Compound & Symmetry & System & Theory & Remark & Result & experiment \\
\hline
rhombohedral CdIInTe & R3m & - & r2SCAN+rVV10 & - & calculated E$_g$ 1.5 eV & - \\
hexagonal AlGaY (10$\bar{1}$4) surface & P6$_3$/mmc & - & DFT-r2SCAN & - & WF 3.6 eV & - \\
tetragonal lithium indium oxide (LiInO$_2$) & I4$_1$/amd & - & DFT-HSE06 & - & calculated min. direct gap 4.10 eV; calculated band gap in the presence of spin-orbit coupling 3.39 eV & band gap = 4.0 eV (tetragonal, powder, UV-vis diffuse reflectance) \\
tetragonal AuMg$_2$ (102) surface & P4/nmm & - & DFT-r2SCAN & - & WF 3.5 eV & - \\
trigonal B$_8$LiN$_3$Sc$_6$ & P$\bar{3}$m1 & - & DFT-r2SCAN & - & volume per atom 10 A^3/atom & - \\
trigonal As$_2$Ca$_3$F$_4$Hf (01$\bar{1}$3) surface & P$\bar{3}$m1 & - & DFT-r2SCAN & - & specific surface energy 0.6 J m⁻² & - \\
tetragonal Li$_3$Mg$_2$Si$_5$ & P4/mmm & - & DFT-r2SCAN & - & volume per atom 15 A^3/atom & - \\
CuAu-type In$_{0.5}$Ga$_{0.5}$As & - & - & r2SCAN+rVV10 & - & modulus of rigidity (G) 36 GPa; Young's modulus of elasticity 92 GPa & - \\
marcasite-type RuSb2 & Pnnm & - & r2SCAN+rVV10 & - & volume per atom 21 A^3/atom & volume = 21.05 Å³/atom (diffraction) \\
monoclinic CaSnTe$_2$ & C2/m & - & r2SCAN+rVV10 & - & B$_0$ 44 GPa & - \\
trigonal Ba$_4$Hf$_7$O$_{24}$PtRa$_4$ & P$\bar{3}$m1 & - & DFT-r2SCAN & - & B$_0$ 147 GPa & - \\
cubic CoSbTa (111) surface & F$\bar{4}$3m & nonmagnetic calculation & DFT-r2SCAN & - & specific surface energy 1.2 J m⁻² & - \\
perovskite dysprosium cobaltite (100) surface & - & nonmagnetic calculation & r2SCAN+U & - & specific surface energy 1.9 J m⁻² & - \\
Sc4Hf3O12 & P-1 & - & DFT-r2SCAN & without LO-TO splitting & highest-frequency Γ mode without LO–TO splitting 763 1/cm & - \\
orthorhombic O$_6$Pt$_3$Tl & Cmmm & - & DFT-PBEsol & - & density ρ 12.07 g/cm^3; ΔE vs. competing phases 47 meV per atom; DOS(E$_F$) 0.27 per eV per atom & - \\
orthorhombic S$_6$Tb$_3$Zr & Pnnm & - & DFT-r2SCAN & 4f moments left out & magnetic moment 0.0 Bohr magnetons per atom & - \\
tetragonal CaCd$_2$Cu$_4$ & I4/mmm & - & DFT-r2SCAN & - & magnetic moment 0.0 Bohr magnetons per atom & - \\
cubic AlW$_3$ & Fm$\bar{3}$m & - & DFT-r2SCAN & - & RMS Fermi velocity v$_F$,rms 4.96 10⁵ m/s; unscreened plasma frequency along a 5.82 eV; plasma energy along the b direction 5.82 eV; plasma frequency along the c axis 5.82 eV & - \\
TiWO5 & P-1 & - & r2SCANh & - & magnetic moment 0.0 Bohr magnetons per atom & - \\
monoclinic As$_6$Ga$_2$In$_4$Sr$_3$ & C2/c & - & DFT-r2SCAN & - & B$_0$ 52 GPa & - \\
monoclinic CuF$_5$V & C2/c & temperature: 300 & Boltzmann equation in r2SCAN & without scattering by spins & average lattice thermal conductivity at 300 K (r2SCAN) 3.22 W/(m·K); lowest directional κ$_L$ at 300 K (r2SCAN, phonon BTE) 1.79 W/(m·K); max/min LTC anisotropy at 300 K (DFT-r2SCAN + BTE) 2.38 & - \\
orthorhombic CsHgS$_2$ScSe & Cmcm & - & HSEsol & - & calculated min. direct gap 2.53 eV; calculated band gap in the presence of spin-orbit coupling 2.50 eV; density ρ 5.31 g/cm^3; ΔE vs. competing phases 94 meV per atom & - \\
Na2Mg2Zn15 & R-3m & - & DFT-r2SCAN & - & median-to-maximum ratio of the plasma frequencies along the three principal axes 1; solar absorptance of a flat surface 20 %; daylight transmittance at a film thickness of 10 nm 16 %; LSPR quality factor −ε′/ε″ (λ = 633 nm) 1.02; reflectivity at 633 nm 78 %; polarised reflectance contrast ΔR at 633 nm 1 points & - \\
Hf7TiO16 & F-43m & - & DFT-PBEsol & - & high-frequency dielectric constant ε$_∞$ 5.40; lowest optical phonon frequency at Γ 87 1/cm; max. Gamma-point phonon frequency (incl. LO/TO splitting) 748 1/cm; average frequency ω$_{avg}$ of the polar lattice vibrations 166 1/cm & - \\
rhombohedral C$_5$Hf$_8$ & R$\bar{3}$m & - & DFT-r2SCAN & - & bandwidth of hyperbolic dispersion 0.00 eV; C*$_{ab}$ 7; perceptual lightness L* 72; CIELAB red–green component -3; b* value 6; lowest principal plasma energy 2.36 eV & - \\
NdDyBiO4Cl & P4mm & carriers: electrons, per-atom: 0.02 & DFT-r2SCAN & - & T$_c$ at 0.02 e/atom electron doping (r2SCAN) 0.0 K; r2SCAN superconducting transition temperature from anisotropic theory with 0.02 added electrons per atom 0.0 K; electron-phonon coupling strength calculated with r2SCAN for 0.02 added electrons per atom 0.23; logarithmic average phonon frequency ω$_{log}$ at a doping of 0.02 electrons per atom in r2SCAN 27.7 meV & - \\
LiScF4 & I41/a & - & DD-r2SCANH & - & energy by which the lowest direct gap exceeds the band gap with the DD-r2SCANH functional 0.07 eV & - \\
triclinic Al$_6$Ba$_3$Ge$_2$O$_{16}$ (1$\bar{1}$0) surface & P1 & - & DFT-r2SCAN & - & specific surface energy 1.3 J m⁻² & - \\
cubic Mg$_3$NSn & Pm$\bar{3}$m & - & DFT-r2SCAN & - & median-to-maximum ratio of the plasma frequencies along the three principal axes 1; solar absorptance of a flat surface 48 %; daylight transmittance at a film thickness of 200 nm 0.00 %; LSPR quality factor −ε′/ε″ (λ = 555 nm) 0.00; reflectivity at 555 nm 27 %; polarised reflectance contrast ΔR at 555 nm 0 points & - \\
TaNi2B2 & I4/mmm & - & DFT-r2SCAN & the magnetic order is undecided & largest site-resolved magnetic moment 0.16 μ_B; saturation magnetisation μ_0M_s 0.00 T; magnitude of the spin polarisation P at the Fermi energy 0.00 %; min(E$_{non}$-FM) − E$_{FM}$ -1 meV per magnetic atom & - \\
CsSn2GeSb3 & Pnma & temperature: 900, bands: hse06, carriers: electrons, doping: 19 & AMSET without the carriers' screening of phonons (r2SCAN's bands fitted to HSE06's, with spin-orbit coupling) & - & fraction of electron scattering due to polar phonons in the pure crystal at 900 K 79 %; inverse electron lifetime due to polar phonons in the impurity-free crystal at 900 K 85.4 per ps; thermoelectric power from AMSET for 10¹⁹ electrons/cm³ at 900 K -362 μV K⁻¹ & - \\
antiperovskite manganese nickel nitride & - & - & DFT-r2SCAN & - & magnetic moment 0.0 Bohr magnetons per atom & - \\